{"formula": "F6NiPt", "sg": "R-3", "lab value": "saturation moment per atom 0.136 μB (LiSbF6 type, 4.2 K, magnetization vs 1/H)", "xc": "PBEsol+SOC", "magnetic moment [μB/atom]": 0.2}
{"formula": "AgAlCoNi", "sg": "Pmm2", "xc": "r2SCAN", "magnetic moment [μB/atom]": 0.6}
{"formula": "Co5Pd", "sg": "P-3m1", "case": "at a pressure of 15 GPa", "xc": "WC", "magnetic moment [μB/atom]": 1.4}
{"formula": "O6PbRuTe", "sg": "P312", "case": "at a pressure of 10 GPa", "xc": "PBEsol", "magnetic moment [μB/atom]": 0.2}
{"formula": "CaMn2Sb2", "sg": "P2_1/m", "xc": "optB86b-vdW", "magnetic moment [μB/atom]": 0.9}
{"formula": "τ-AlMn", "sg": "P4/mmm", "case": "-1% strain applied along the [100] axis", "xc": "r2SCAN", "magnetic moment [μB/atom]": 1.4}
{"formula": "L10 CoPt", "sg": "P4/mmm", "case": "+2.4% strain applied along the [110] axis", "lab value": "unstrained CoPt (P4/mmm): net moment 1.2 μB/atom", "xc": "LAK", "magnetic moment [μB/atom]": 1.2}
{"formula": "CuGaMn", "sg": "P6_3/mmc", "case": "+0.8% (11-20) biaxial strain", "xc": "PBEsol", "magnetic moment [μB/atom]": 0.9}
{"formula": "Fe2CoMn2Ni", "sg": "P4mm", "case": "on the lattice of Fe2CoPt2Ni", "xc": "MS1", "magnetic moment [μB/atom]": 2.6}
{"formula": "CaIr2O6", "sg": "P-31m", "xc": "PBEsol", "magnetic moment [μB/atom]": 0.2}
{"formula": "CsCl-type CoSi", "sg": "Pm-3m", "case": "+6.75% shear strain between [001] and [110]", "xc": "r2SCAN", "magnetic moment [μB/atom]": 0.5}
{"formula": "As2Mn3O2Sr2", "sg": "I-4m2", "xc": "PBEsol+U", "magnetic moment [μB/atom]": 0.5}
{"formula": "CoNiSnZn", "sg": "I-4m2", "case": "at the lattice parameters of CoNiZnGe", "xc": "MVS", "magnetic moment [μB/atom]": 0.0}
{"formula": "AlMnNb", "sg": "P6_3/mmc", "xc": "HSE06", "magnetic moment [μB/atom]": 0.9}
{"formula": "elpasolite Cs2CuF6K", "case": "-2.4% (111) biaxial strain", "xc": "WC", "magnetic moment [μB/atom]": 0.2}
{"formula": "HgMn3STe3", "sg": "Amm2", "xc": "HSEsol", "remark": "not the ground state", "magnetic moment [μB/atom]": 1.9}
{"formula": "CoPt2", "sg": "Immm", "case": "on the lattice of RhPt2", "xc": "r2SCAN", "magnetic moment [μB/atom]": 0.9}
{"formula": "CoMnZn4", "sg": "P4/mmm", "case": "-3% strain applied along the [100] axis", "xc": "vdW-DF2", "magnetic moment [μB/atom]": 0.4}
{"formula": "AlCeGaZn2", "sg": "Imm2", "xc": "PBEsol", "magnetic moment [μB/atom]": 0.1}
{"formula": "Pt4Ni", "sg": "C2/m", "xc": "r2SCAN", "magnetic moment [μB/atom]": 0.3}
{"formula": "AlFe6Ge", "sg": "P4/mmm", "xc": "r2SCAN", "magnetic moment [μB/atom]": 1.8}
{"formula": "Sc3CoPt2", "sg": "P4/mmm", "xc": "BEEF-vdW", "magnetic moment [μB/atom]": 0.1}
{"formula": "Ba2CaRuSe6", "sg": "I4/m", "xc": "PBEsol+SOC", "magnetic moment [μB/atom]": 0.0}
{"formula": "BiTe2Ti", "sg": "P-6m2", "xc": "LDA (VWN)", "magnetic moment [μB/atom]": 0.0}
{"formula": "Gd3ScO", "sg": "Pm-3m", "xc": "HISS", "remark": "not the ground state", "magnetic moment [μB/atom]": 5.0}
{"formula": "Au2Mo3V3", "sg": "R32", "xc": "PBEsol", "magnetic moment [μB/atom]": 0.2}
{"formula": "O6Ru2Si", "sg": "P-31m", "xc": "LDA", "magnetic moment [μB/atom]": 0.0}
{"formula": "Fe2MnSi", "sg": "Fm-3m", "case": "-1.6% (110) biaxial strain", "lab value": "unstrained Fe2MnSi (Fm-3m): saturation moment per atom 0.65 μB (magnetization)", "xc": "PBEsol", "magnetic moment [μB/atom]": 0.8}
{"formula": "Ba2CrO5SSb", "sg": "I4mm", "xc": "LAK", "magnetic moment [μB/atom]": 0.3}
{"formula": "AuCrS2", "sg": "R-3m", "case": "+2% biaxial strain in the (10-10) plane", "xc": "HSE06", "magnetic moment [μB/atom]": 0.0}
{"formula": "chalcopyrite AgFeSe2", "xc": "AM05", "magnetic moment [μB/atom]": 0.0}
{"formula": "CuAu-I-type MnPt", "case": "+2.25% (110) biaxial strain", "xc": "r2SCAN", "magnetic moment [μB/atom]": 0.0}